{"formula": "Cd3ZnS3Te", "sg": "#160", "xc": "PBEsol", "c13 [GPa]": 42.18, "c33 [GPa]": 96.09, "c44 [GPa]": 16.20, "ν_VRH": 0.358, "longitudinal sound speed in the polycrystalline material [km/s]": 4.018, "transverse elastic wave velocity in the polycrystal [km/s]": 1.889}
{"formula": "SrAu2P", "sg": "#119", "xc": "BEEF-vdW", "c13 [GPa]": 34.06, "c33 [GPa]": 103.3, "c44 [GPa]": 0.81, "ν_VRH": 0.413}
{"formula": "RbTlI2", "sg": "#160", "xc": "PBEsol", "c13 [GPa]": 11.85, "c33 [GPa]": 23.61, "c44 [GPa]": 10.13, "ν_VRH": 0.328, "longitudinal sound speed in the polycrystalline material [km/s]": 2.053, "transverse elastic wave velocity in the polycrystal [km/s]": 1.038}
{"formula": "AuAg2In", "sg": "#139", "xc": "PBEsol", "c13 [GPa]": 100.9, "c33 [GPa]": 135.7, "c44 [GPa]": 38.31, "ν_VRH": 0.392}
{"formula": "Fe3B2", "sg": "#127", "xc": "PBEsol", "c13 [GPa]": 202.2, "c33 [GPa]": 335.4, "c44 [GPa]": 203.8, "maximum local spin moment [μ_B]": 1.832, "ν_VRH": 0.271, "longitudinal sound speed in the polycrystalline material [km/s]": 7.695}
{"formula": "WMoSi2", "sg": "#99", "xc": "PBEsol", "c13 [GPa]": 172.4, "c33 [GPa]": 425.7, "c44 [GPa]": 209.0, "ν_VRH": 0.228, "longitudinal sound speed in the polycrystalline material [km/s]": 6.775, "transverse elastic wave velocity in the polycrystal [km/s]": 4.022}
{"formula": "YAlO2S", "sg": "#99", "xc": "PBEsol", "c13 [GPa]": 65.38, "c33 [GPa]": 176.6, "c44 [GPa]": 47.89, "ν_VRH": 0.268}
{"formula": "Mn3Co", "sg": "#139", "xc": "PBEsol", "remark": "doubtful", "c13 [GPa]": 159.7, "c33 [GPa]": 365.5, "c44 [GPa]": 202.6, "maximum local spin moment [μ_B]": 1.713, "ν_VRH": 0.225, "longitudinal sound speed in the polycrystalline material [km/s]": 6.962}
{"formula": "BaPbCl4", "sg": "#123", "xc": "PBEsol", "c13 [GPa]": 25.29, "c33 [GPa]": 66.21, "c44 [GPa]": 8.05, "ν_VRH": 0.356, "longitudinal sound speed in the polycrystalline material [km/s]": 3.470, "transverse elastic wave velocity in the polycrystal [km/s]": 1.642}
{"formula": "Mn4FePtNi4", "sg": "#83", "xc": "r²SCAN", "c13 [GPa]": 115.9, "c33 [GPa]": 230.4, "c44 [GPa]": 100.5, "maximum local spin moment [μ_B]": 3.881, "ν_VRH": 0.296, "longitudinal sound speed in the polycrystalline material [km/s]": 5.352}
{"formula": "Mn2GaGe", "sg": "#107", "xc": "PBEsol", "c13 [GPa]": 110.3, "c33 [GPa]": 312.2, "c44 [GPa]": 103.9, "maximum local spin moment [μ_B]": 0.000, "ν_VRH": 0.240, "longitudinal sound speed in the polycrystalline material [km/s]": 6.208}
{"formula": "Ta2MoGa", "sg": "P4/mmm", "xc": "PBEsol", "c13 [GPa]": 155.3, "c33 [GPa]": 321.1, "c44 [GPa]": 106.7, "ν_VRH": 0.314, "longitudinal sound speed in the polycrystalline material [km/s]": 4.939, "transverse elastic wave velocity in the polycrystal [km/s]": 2.572}
{"formula": "Co2NiCu3", "sg": "#156", "xc": "r²SCAN", "c13 [GPa]": 95.46, "c33 [GPa]": 319.0, "c44 [GPa]": 51.11, "maximum local spin moment [μ_B]": 1.987, "ν_VRH": 0.329, "longitudinal sound speed in the polycrystalline material [km/s]": 5.517}
{"formula": "Mn3Fe4", "sg": "#139", "xc": "PBEsol", "c13 [GPa]": 209.4, "c33 [GPa]": 294.1, "c44 [GPa]": 163.0, "maximum local spin moment [μ_B]": 2.251, "ν_VRH": 0.314, "longitudinal sound speed in the polycrystalline material [km/s]": 6.655}
{"formula": "Na2Fe2OSe2", "sg": "#139", "lab value": "ordered moment 3 μB (powder, for Fe, 57Fe Mössbauer hyperfine field extrapolated to 0 K)", "xc": "PBEsol", "c13 [GPa]": 21.93, "c33 [GPa]": 72.08, "c44 [GPa]": 19.39, "maximum local spin moment [μ_B]": 3.125, "ν_VRH": 0.258, "longitudinal sound speed in the polycrystalline material [km/s]": 4.240}
{"formula": "RhCo4", "sg": "#139", "xc": "r²SCAN", "c13 [GPa]": 175.5, "c33 [GPa]": 251.7, "c44 [GPa]": 155.7, "maximum local spin moment [μ_B]": 2.050, "ν_VRH": 0.292, "longitudinal sound speed in the polycrystalline material [km/s]": 5.938}